Simulation summary

Al5P2AsSb2 (Cm, no. 8) was studied in PET-OMAD-S (machine-learned potential), where its formation energy equals -0.33 eV/atom.

C9H9ClO3 (P2_1, no. 4) (2 GPa) was studied in r2SCAN meta-GGA (remark: doubtful), where its electron band mass equals 4.58 mₑ.

C9H5N (P-1, no. 2) (+1.5% (001) biaxial strain) was studied in PET-OMAD-S+D3(BJ) (machine-learned potential), where its mean atomic volume equals 10.6 Å^3/atom. When unstrained C9H5N (P-1) is measured, the volume is 11.57 Å³/atom (173 K, diffraction).

Within DFT-LDA, silicon(IV) sulfide (I4/mcm, no. 140) is found to have a strong-absorption onset (α = 10 μm⁻¹) of 3.835 eV, a 589 nm reflectivity of 17.86 %, a refractive index at 589 nm of 2.464, an imaginary part of the refractive index at 589 nm of 0.000, a refractive index at 193 nm of 2.678 and an imaginary part of the refractive index at 193 nm of 1.861.

Hf6ZnBi2 (P-62m, no. 189) was studied in WC, where its DOS within ~0.2 eV of E_F equals 0.431 states/eV per atom.

Within vdW-DF3-opt1, MoPt2-type VNi2 (+1.2% (001) biaxial strain) is found to have a DOS within ~0.2 eV of E_F of 0.894 states/eV per atom and an average v_F of 3.420 10⁵ m/s.

Within HSE06 hybrid DFT, MAX-phase Ti2GaN (+1.6% uniaxial strain parallel to [1-100]) is found to have a DOS within ~0.2 eV of E_F of 0.327 states/eV per atom, an energy difference ΔE with respect to the unstrained lattice of 2.658 meV atom⁻¹ and a uniaxial stress (+ tensile, − compressive) of 4.177 GPa.

A two-dimensional crystal of TaWS2Se2 was studied in DFT-LDA, where its DOS within ~0.2 eV of E_F equals 0.514 states/eV per atom.

Within DFT (PBEsol), Ba2RhPdSn4 (Amm2, no. 38) is found to have a mean atomic volume of 26.2 Å^3/atom.

Within r2SCAN meta-GGA, CrV3P4 (Pm, no. 6) (+1% (001) biaxial strain) is found to have a DOS within ~0.2 eV of E_F of 0.524 states/eV per atom, an energy difference ΔE with respect to the unstrained lattice of 2.151 meV atom⁻¹ and an avg. in-plane stress (+ = tension) of 2.568 GPa.

Within DFT (PBEsol), Ba2Na3Se2Te2 (I4/mmm) is found to have a mean atomic volume of 31.5 Å^3/atom.

MgLu3Rh3Cu2 (Amm2, no. 38) (+1.6% (001) biaxial strain) was studied in r2SCAN meta-GGA, where its DOS within ~0.2 eV of E_F equals 0.408 states/eV per atom, its energy difference ΔE with respect to the unstrained lattice equals 3.823 meV atom⁻¹ and its avg. in-plane stress (+ = tension) equals 2.351 GPa.